Simulation summary

Compound	Symmetry	Case	measured	Method	Remark	Result
HfTa2Nb2C5	R-3m	neutral Hf monovacancy, pure-element reservoirs, 40-atom supercell	-	PET-OMat-S (machine-learned potential)	-	E_form 6.13 eV
Sr2LuNbO6 double perovskite(010) surface	-	thickness t = 5.8 Å	-	r2SCAN+D3(BJ)	-	conduction band minimum below the vacuum level 1.46 eV
RhNi3Se8	P-3m1	-	-	r2SCAN-L	doubtful: it includes the strain energy of another functional's geometry	formation enthalpy -0.34 eV per atom
Ir2AuZn3	P4/mmm	Al at the Zn position (next to 4 Au, 4 Ir and 6 Zn), site fraction 1/12	-	DFT (r2SCAN)	-	substitutional energy -1.29 eV
InGaTe3	C2	(100) surface, 19.1 Å film	-	hybrid DFT (HSE06)	doubtful: the cell's symmetry or starting geometry may have kept it from a lower structure	γ_surf 0.48 J/m²
ordered Sr0.75Ca0.25O	Pm-3m	F at the O position (next to 6 Sr), site fraction 1/16	-	DFT (r2SCAN)	doubtful	substitutional energy 0.80 eV
Mg4PdBi(001) surface	C2/c	thickness t = 5.3 Å	-	PET-OMat-S (machine-learned potential)	-	γ_surf 0.66 J/m²
RbLiTe	P4/nmm	-	-	PET-OMat-S (machine-learned potential)	-	G_Hill 10.53 GPa; Young's modulus E in the Hill approximation 26.34 GPa; elastic stiffness c11 34.27 GPa; elastic stiffness c12 9.10 GPa; elastic stiffness c13 11.29 GPa; elastic stiffness c33 27.14 GPa
Na5HCl4(100) surface	I4/mmm	thickness t = 5.9 Å	-	DFT (r2SCAN)	-	ionization potential (IP) 4.82 eV
PdPbF6(11-20) surface	R-3m	thickness t = 7.3 Å	-	DFT (r2SCAN)	-	ionization potential (IP) 8.86 eV
Ga2Al3PAs4	Imm2	neutral Al-on-As antisite defect (site 2 of 4), pure-element reservoirs, 30-atom supercell	-	MACE-MPA-0 (machine-learned potential)	-	E_form 2.06 eV
MoCS	Cmc21	-	-	DFT (r2SCAN)	-	density of states within about 0.2 eV of the Fermi energy 0.196 states/eV per atom
CoNi5	P2/m	-	-	DFT-PBEsol	-	density of states within about 0.2 eV of the Fermi energy 1.375 states/eV per atom; spin polarization near the Fermi level -76.27 %; maximum atom-resolved spin moment 1.691 Bohr magnetons
HfCuGeSi	P4/nmm	-	-	DFT-PBEsol	-	compression modulus 140 GPa
orthorhombic CuGeO3	Pmma	Pb substituting for Ge, 1 in 8	-	optB86b-vdW	not the ground state; doubtful: it includes the strain energy of another functional's geometry	substitutional energy 2.82 eV
NbMnPt14	P4/mmm	Al substituting for Pt (site 1 of 5), 1 in 28	-	DFT (r2SCAN)	-	density of states within about 0.4 eV of the Fermi energy 0.845 states/eV per atom; spin polarization near the Fermi level 3.39 %; maximum atom-resolved spin moment 4.088 Bohr magnetons
Sc3Au2Cu	P4/mmm	(110) surface, 9.4 Å film	-	DFT-PBEsol	-	work function φ 3.66 eV
CoRuPt2Ni6Al6	Imm2	-	-	DFT-PBEsol	-	formation enthalpy -0.53 eV per atom
zinc telluride (ZnTe)	P6422	-	ZnTe (F-43m): volume 28.22 Å³/atom (diffraction)	hybrid DFT (HSE06)	-	mean atomic volume 26.1 Å³ per atom
divanadium pentoxide (V2O5)	C2/m	nanosheet, thickness 1 layer	V2O5 (Pmmn): electron affinity 6.46 eV	rVV10	-	conduction band minimum below the vacuum level 6.87 eV
BaW2O6	P-31m	-	-	DFT-PBEsol	-	mean atomic volume 15.3 Å³ per atom
Sc3SiSe	P21/m	-	-	DFT (LDA)	-	theoretical band gap Eg 0.00 eV
copper(II) tantalate (CuTa2O6)	P-1	Hf at the Ta position, site fraction 1/8	undoped CuTa2O6 (phase not stated): band gap 2.4 eV	DFT-PBEsol	not the ground state	theoretical widest gap in the density of states around EF 1.677 eV; theoretical electronic gap between occupied and empty levels 0.000 eV
BaSrMg4Ti4O14	Cm	-	-	rigid-ion Morse (force field)	-	compression modulus 126 GPa
Ca2PdAu3In2	P3m1	Sr at the Ca position (14-fold site), site fraction 1/8	-	HSE12s	-	density of states within about 0.4 eV of the Fermi energy 0.379 states/eV per atom
MnFe8Co3Ni4	P4mm	-	-	DFT (r2SCAN)	-	density of states within about 0.4 eV of the Fermi energy 0.734 states/eV per atom; spin polarization near the Fermi level -50.23 %; maximum atom-resolved spin moment 2.914 Bohr magnetons
V3Pd6CuAg2	Cmmm	-	-	LDA (VWN)	doubtful: it includes the strain energy of another functional's geometry	ΔE_mix vs. P4/mmm VPd2Ag and P4/mmm VPd2Cu 12.49 meV atom⁻¹
Zr2Ti2Fe2As3	Amm2	-	-	DFT-PBEsol	-	compression modulus 178 GPa
Sc3RhAl3Sn2	P-62m	-	-	r2SCAN+D3(BJ)+SOC	-	formation enthalpy -0.79 eV per atom
LiZrPdAl	F-43m	Mg substituting for Li, 1 in 8	-	TASK	-	theoretical widest gap in the density of states around EF 0.833 eV; theoretical electronic gap between occupied and empty levels 0.000 eV
Hf3ZrMn2GaSb2	Amm2	-	-	DFT-PBEsol	not the ground state	formation enthalpy -0.17 eV per atom
In3GaAl2P6	Pm	neutral P monovacancy (site 5 of 6), pure-element reservoirs, 24-atom supercell	-	SevenNet-l3i5 (machine-learned potential)	-	E_form 2.78 eV